{"compound": "ordered MgS₀.₈Se₀.₂", "space_group": "R3m, No. 160", "method": "MACE-MPA-0 (machine-learned potential)", "remark": "without LO-TO splitting", "highest phonon wavenumber at q = 0 (without LO–TO splitting) [cm^-1]": 400}
{"compound": "K₄SbTaO₆", "space_group": "P3, No. 143", "method": "r2SCAN meta-GGA", "remark": "without LO-TO splitting", "highest phonon wavenumber at q = 0 (without LO–TO splitting) [cm^-1]": 805}
{"compound": "SiGe₅", "space_group": "I4̄m2, No. 119", "system": "at a pressure of 4.5 GPa", "method": "GFN1-xTB (tight binding)", "remark": "without LO-TO splitting", "highest phonon wavenumber at q = 0 (without LO–TO splitting) [cm^-1]": 352}
{"compound": "SiCO₄", "space_group": "Cmmm, No. 65", "method": "PBEsol+D3(BJ)-ATM", "remark": "without LO-TO splitting", "highest phonon wavenumber at q = 0 (without LO–TO splitting) [cm^-1]": 998}
{"compound": "hcp Mg", "space_group": "P63/mmc", "experiment": "highest zone-centre phonon = 7.23 THz (hcp, 290 K, Γ3+ mode, from force-constant fit to measured phonon data)", "method": "MACE-MPA-0 (machine-learned potential)", "remark": "without LO-TO splitting", "highest phonon wavenumber at q = 0 (without LO–TO splitting) [cm^-1]": 222}
{"compound": "Ba2TiRuO6", "space_group": "Fm-3m", "method": "SevenNet-l3i5 (machine-learned potential)", "remark": "without LO-TO splitting", "highest phonon wavenumber at q = 0 (without LO–TO splitting) [cm^-1]": 672}
{"compound": "Al₃Ga₃As₄P₂", "space_group": "Cm, No. 8", "method": "PET-OMAD-S+D3(BJ) (machine-learned potential)", "remark": "without LO-TO splitting", "highest phonon wavenumber at q = 0 (without LO–TO splitting) [cm^-1]": 432}
{"compound": "AlAgCu₂", "space_group": "P2/m, No. 10", "method": "EAM (force field)", "remark": "without LO-TO splitting", "highest phonon wavenumber at q = 0 (without LO–TO splitting) [cm^-1]": 300}
{"compound": "Ge", "space_group": "Ia-3", "system": "at 1 GPa", "experiment": "Ge (diamond type, Fd-3m) at ambient pressure: highest zone-centre phonon = 301 cm⁻¹ (Raman scattering)", "method": "Tersoff (force field)", "remark": "without LO-TO splitting", "highest phonon wavenumber at q = 0 (without LO–TO splitting) [cm^-1]": 303}
{"compound": "Y2Sc3N5", "space_group": "R-3m", "method": "PET-OMAD-S (machine-learned potential)", "remark": "without LO-TO splitting", "highest phonon wavenumber at q = 0 (without LO–TO splitting) [cm^-1]": 621}
{"compound": "rhombohedral Bi", "space_group": "R-3m", "system": "at 6 GPa", "experiment": "Bi (rhombohedral, R-3m) at ambient pressure: highest zone-centre phonon = 90 cm⁻¹ (single crystal, 300 K, Raman scattering)", "method": "SevenNet-l3i5 (machine-learned potential)", "remark": "without LO-TO splitting", "highest phonon wavenumber at q = 0 (without LO–TO splitting) [cm^-1]": 77}
{"compound": "SnO₂", "space_group": "Pbcn, No. 60", "system": "same cell size and shape as TiO₂", "experiment": "unstrained SnO2 (rutile, P42/mnm): highest zone-centre phonon = 782 cm⁻¹ (single crystal, B2g)", "method": "DFT (PBEsol)", "remark": "without LO-TO splitting", "highest phonon wavenumber at q = 0 (without LO–TO splitting) [cm^-1]": 875}
{"compound": "Ta2CP", "space_group": "P63/mmc", "method": "PET-OMAD-S (machine-learned potential)", "remark": "without LO-TO splitting", "highest phonon wavenumber at q = 0 (without LO–TO splitting) [cm^-1]": 638}
{"compound": "WSSe", "system": "sheet, +1.5% biaxial strain in its plane", "method": "CHGNet 0.3.0 (machine-learned potential)", "remark": "without LO-TO splitting", "highest phonon wavenumber at q = 0 (without LO–TO splitting) [cm^-1]": 361}
{"compound": "2H-SnS₂", "system": "+1% biaxial (0001) strain at constant perpendicular cell length", "experiment": "unstrained SnS2 (P-3m1): highest zone-centre phonon = 339 cm⁻¹ (single crystal, room-temperature far-infrared reflectivity)", "method": "vdW-DF-cx", "remark": "without LO-TO splitting", "highest phonon wavenumber at q = 0 (without LO–TO splitting) [cm^-1]": 324}
{"compound": "MoTaN₂", "space_group": "P6̄m2, No. 187", "method": "MACE-MPA-0 (machine-learned potential)", "remark": "without LO-TO splitting", "highest phonon wavenumber at q = 0 (without LO–TO splitting) [cm^-1]": 464}